DFT results

At the PET-OMAD-S (machine-learned potential) level, norsethite BaMgC$_2$O$_6$ in R$\bar{3}$m shows a volume of 12.1 A^3/atom. Experimentally, it has a volume of 12.21 Å³/atom (diffraction).

At the PET-MAD-S 1.6 (machine-learned potential) level, YScO3 in P63/mmc (+1.2% biaxial strain in the (10-10) plane) shows a volume of 13.7 A^3/atom.

At the SevenNet-l3i5 (machine-learned potential) level, the yttrium indium aluminum oxide YInAl$_6$O$_{12}$ in P1 shows a formation energy per atom of -2.81 eV atom⁻¹.

According to GGA-PBEsol, CoGa2O4 in Fd-3m has a volume of 10.3 A^3/atom.

At the GGA-PBEsol level, the indium aluminum antimonide In$_2$AlSb$_3$ in P3m1 shows a Hill-averaged shear modulus G$_H$ of 23.08 GPa, a Hill-averaged Young's modulus of 59.27 GPa, a c$_{11}$ of 80.91 GPa, a c$_{12}$ of 30.86 GPa, a c$_{13}$ of 25.54 GPa and a c$_{33}$ of 86.02 GPa.

According to GGA-PBEsol, monoclinic O₆RuSnSr₂ in No. 12 has a total magnetic moment per atom of 0.20 μ_B/atom.

According to GFN1-xTB (tight binding), aluminum phosphide in P6$_3$/mmc (2 GPa, relaxed from P63/mmc) has a volume of 24.2 A^3/atom.

At the SevenNet-l3i5 (machine-learned potential) level, the barium bismuth niobium oxide Ba$_2$BiNbO$_6$ in P4/mmm shows a c$_{44}$ of 37.62 GPa.

According to GGA-PBE, Ca3SSe2 in P-6m2 has a volume of 25.7 A^3/atom.

At the PBE+D3(BJ) level, Ti$_2$CS$_2$ in I4/mmm ((001) in-plane biaxial strain of -0.5%) (remark: doubtful) shows a cell length c of 10.17 Å.

According to rSCAN, wurtzite lithium iodide has a volume of 33.3 A^3/atom. Experiment gives LiI (Fm-3m) a volume of 27.00 Å³/atom (diffraction).

According to revPBE, the lutetium gallium aluminum oxide LuGaAl$_2$O$_6$ in R3 has an average electron effective mass of 0.35 m_e.

At the rev-vdW-DF2 level, MoSeTe in P-6m2 (+1% biaxial strain in the (0001) plane) shows a volume of 23.2 A^3/atom.

According to PET-MAD-S 1.6 (machine-learned potential), W$_2$NbMoGe$_2$Si$_6$ in Pm ((001) in-plane biaxial strain of +1%) has an elastic strain energy of 3.241 meV/atom and an average in-plane normal stress (+ tensile, − compressive) of 3.659 GPa.

According to DFT-LDA, SnSi5C6 in P3m1 (remark: doubtful: it includes the strain energy of another functional's geometry) has a formation energy per atom of 0.01 eV atom⁻¹.

At the SevenNet-0 (machine-learned potential) level, CaMg$_2$Bi$_2$ intermetallic in P$\bar{3}$m1 (uniaxial strain ε = -4.5% along [11$\bar{2}$0]) (remark: without LO-TO splitting) shows a maximum zone-center phonon frequency (no LO-TO splitting) of 193 1/cm.